## Nb1 Ta2(10-10) [P-3m1], 16.1 Å film
r2SCAN results
E_vac − EF: 3.86 eV

## Cl6 Li2 Te1 [P-31m], nanosheet, 2 layers
r²SCAN+D3(BJ) results
electron effective mass: 1.07 m_e

## 3R-NbSe2, Cl_Se (site 1 of 2), 1 in 32
LDA results
remark: doubtful: it includes the strain energy of another functional's geometry
ΔE_sub: -1.18 eV

## As4 La8 P1 Se3 [R-3m], K_La (next to 3 As and 3 Se), 1 in 16
r2SCAN results
ΔE_sub: 1.77 eV

## Co1 La1 N3(100) [P-1], 16.2 Å film
HSE06 results
surface energy per unit area: 0.58 J/m^2

## Al3 Ru2 [I4/mmm], Sb_Ru, 1 in 10
WC results
remark: doubtful: the average over energy may be far from the value at the Fermi level itself, and can even change the other way
N(E) within ~0.4 eV of EF: 0.298 states/eV per atom

## Fe1 Ir6 Ru1 [P4/mmm], Ni_Ru, 1 in 4
r2SCAN results
remark: doubtful
ΔE_sub: 0.56 eV

## RbDyO2 [R-3m]
SCAN+rVV10 results
N(E) within ~0.4 eV of EF: 0.638 states/eV per atom
spin polarisation in the vicinity of the Fermi level: -100 %
largest on-site spin moment: 4.852 μB

## H1 Te2 V1 [R3m], Va_H⁰, 28-atom cell
B3LYP results
calculated largest Eg near the Fermi energy: 1.194 eV
calculated ε(lowest unoccupied) − ε(highest occupied): 1.194 eV
total magnetization of the cell: 1 μB
largest on-site spin moment: 0.513 μB

## Al3 Ga1 La1(100) [I4mm], 8.5 Å film
r²SCAN+rVV10+SOC results
E_vac − EF: 3.87 eV

## Co8 Fe5 Ni2 Ru1 [Fmm2]
HSE12s results
net spin moment: 2.16 μB/atom

## Pb4 Se2 Sn1 Te3(100) [I4mm], 4.4 Å film
r2SCAN results
electron affinity: 3.39 eV

## Cr8N [P42/mnm], (100) surface, 12.4 Å film
r2SCAN results
average nearest-neighbour interatomic distance: 2.106 Å
film thickness (nucleus to nucleus): 10.90 Å
shortest interatomic distance: 1.843 Å

## Au1 Nb6 Rh1 [Pm-3]
OFR2 results
N(E) within ~0.4 eV of EF: 1.016 states/eV per atom

## GeP, Si substituting for P in a sheet, 1 in 18
r2SCAN results
total magnetization of the cell: 1 μB
largest on-site spin moment: 0.222 μB

## Cs4PtO4 [C2/m], (010) surface, 9.9 Å film
SG4 results
remark: doubtful: it includes the strain energy of another functional's geometry
surface energy per unit area: 0.40 J/m^2

## Pt1 S1 Se3 Zr1 [Pm]
rVV10 results
calculated ε(lowest unoccupied) − ε(highest occupied): 0.089 eV

## Mo1 Ni1 P1 [Pnma]
PBEsol+DMFT results
largest long-lived d-shell local moment in the paramagnetic state: 0.218 μB
largest instantaneous d-shell magnetic moment: 1.768 μB

## As1 Ba2 H1 [P4/nmm]
HSE06 results
lattice parameter a: 4.977 Å
lattice parameter c: 9.252 Å
crystal density: 5.081 g/cm³
average nearest-neighbour interatomic distance: 2.764 Å
avg. distance from As to its 14 NNs: 3.637 Å

## B3 C2 Nb1 Zr5 [C2/m]
HSE03 results
N(E) within ~0.4 eV of EF: 0.300 states/eV per atom
mixing energy relative to Zr5NbC5 and Zr5NbB5 in the C2/m structure: -38.30 meV atom⁻¹

## La8 Zn1 [I4/mmm]
HSE06 results
calculated energy band gap: 0.00 eV

## Al4 P1 Sb3 [R3m], Sb_P⁰, 32-atom cell
HSE06 results
calculated largest Eg near the Fermi energy: 0.990 eV
calculated ε(lowest unoccupied) − ε(highest occupied): 0.990 eV

## Li4WO5 [P-1]
HSEsol results
calculated largest Eg near the Fermi energy: 5.031 eV
calculated ε(lowest unoccupied) − ε(highest occupied): 5.031 eV
observed: optical gap = 4.12 eV (powder, absorption onset in UV-Vis diffuse reflectance)

## Y2ScGaN4 [C2/m], (010) surface, 8.1 Å film
HISS+SOC results
electron affinity: 1.87 eV